orthorhombic BaCrHO₂ (#63); GGA-PBE; mean atomic volume: 12.9 Å^3/atom
orthorhombic sodium lithium lutetium oxide (NaLiLu₂O₄) (#51); r²SCAN; magnetic moment per atom: 0.00 μ_B/atom
hexagonal sodium gold telluride (NaAuTe) (#194); r²SCAN; mean atomic volume: 26.6 Å^3/atom; vs lab value: volume = 25.54 Å³/atom (diffraction)
cubic double perovskite Ba₂AgIO₆; r²SCAN; magnetic moment per atom: 0.00 μ_B/atom
orthorhombic Li₂MgGeSe₄ (#31); GGA-PBE; ΔHf: -0.92 eV atom⁻¹
orthorhombic CaScSiB₇ (#26); r²SCAN; magnetic moment per atom: 0.00 μ_B/atom
orthorhombic intermetallic Mg₂AuIn₂ (#65); GGA-PBE; shear modulus: 13 GPa; Young's modulus: 37 GPa
YZr3Co8In4 (Pm-3m), double counting: fixed, kelvin: 600; PBEsol+DMFT at 600 K with a fixed double counting; magnetic-ion share of the DMFT DOS at the gap edge where that share is smaller (0 if gapless or if a wide band sets the gap): 0.0 %
monoclinic thiocyanogen (#5); r²SCAN+D4; mean atomic volume: 18.9 Å^3/atom
NaCuNb2S4 (P3m1); r²SCANh; magnetic moment per atom: 0.00 μ_B/atom
Heusler MnCoGa2 (Fm-3m); r²SCAN; bulk modulus: 140 GPa
trigonal europium bismuth sulfide (Eu₂Bi₂S₅) (#164); r²SCAN+D3; density: 6.31 g/cm^3; electronic density of states at the Fermi level N(EF): 0.18 per eV per atom
triclinic Ba₄(Se₂)(HF₂)₂F₄ (#2); HSE; calculated min. direct gap: 3.05 eV
Zn4TlAs3 (P4/mmm), shells: As 4p; PBE-1/2 on As 4p; band gap in PBE-1/2 on As 4p: 0.89 eV
ScMgAl (Cmmm), (001) surface; r²SCAN; specific surface energy: 1.26 J m⁻²
trigonal CuMnSeI (#156); r²SCAN+rVV10; calculated band-gap energy: 2.10 eV